When Sn2Pt2Rh (P-3m1) (lattice fixed to that of RhPt2Ga2) is calculated with LDA (VWN), the calculated E_gap is 0.00 eV.

We ran rev-vdW-DF2 on Li2CdSnBr6 (R3) (+1.5% biaxial strain in the (10-10) plane) and found that its calculated E_gap is 2.34 eV.

We ran DFT (PBEsol) on AlB2N3 (Cmc2_1) (under 8 GPa) and found that its min. optical phonon freq. at Γ (imag. as negative) is 202.5 cm⁻¹, its κl,avg (300 K) is 131.6 W/mK and its mean phonon thermal conductivity κph at 300 K, excluding phonon-isotope scattering is 137.9 W/mK.

We ran PBEsol+SOC on LaYCuZn (F-43m) (on the lattice of LaYAgZn) and found that its min. optical phonon freq. at Γ (imag. as negative) is 60.50 cm⁻¹.

When HI (Cmc2_1) (under 1 GPa) is calculated with rVV10 (remark: without LO-TO splitting), the ω_max(Γ) is 1861 cm⁻¹.

We ran DFT (r2SCAN) on AlPTeSe3 (P1) and found that its CBM effective mass is 0.62 m_e.

When TlNa2KBrCl3 (Pm) (ε_biax = +3% in the (001) plane) is calculated with DFT (LDA), the calculated E_gap is 3.38 eV.

We ran DFT (PBEsol) on InCoPdSc (F-43m) and found that its net magnetization is 0.22 Bohr magnetons per atom.

When Nb3Hf2TiC3 (R3) is calculated with MACE-MPA-0 (machine-learned potential), the min. optical phonon freq. at Γ (imag. as negative) is 104.6 cm⁻¹.

When Co2PtNi (I4/mmm) (-3% biaxial strain in the (100) plane) is calculated with PET-OMat-S (machine-learned potential), the average volume per atom is 11.7 Å3/atom.

We ran DFT (PBEsol) on NbCuNi6 (Cmmm) (-3% biaxial strain in the (001) plane, other dimensions held) (remark: without LO-TO splitting) and found that its ω_max(Γ) is 327 cm⁻¹.

We ran DFT (r2SCAN) on NiPdCaP2 (I-4m2) and found that its cell parameter a is 4.024 Å, its unit cell dimension c is 9.531 Å, its crystal density is 5.749 g cm⁻³ and its ⟨dNN⟩ is 2.453 Å.

We ran DFT (PBEsol) on Mg2GeSe4 (Fd-3m) (remark: without LO-TO splitting) and found that its ω_max(Γ) is 307 cm⁻¹.

We ran GW (G0W0@HSE06) on CuAgCdGeS2Te2 (C2) and found that its calculated minimum direct energy gap is 0.783 eV.

When Ca4PSbO (I4mm) is calculated with DD-r2SCANH, the calculated E_gap is 2.13 eV.

When LuF3 (Pm-3m) (relaxed from Pm-3m) is calculated with r2SCAN+D3(BJ)-ATM, the ε∞ (isotropic average) is 1.945, the directionally averaged long-wavelength refractive index is 1.395 and the birefringence (ne − no) is 0.000. Measurements on LuF3 (Pnma) find an electronic permittivity of 2.453 (along c, 295 K, polarized infrared reflectance) and a refractive index of 1.525 (at 589 nm, only one index listed).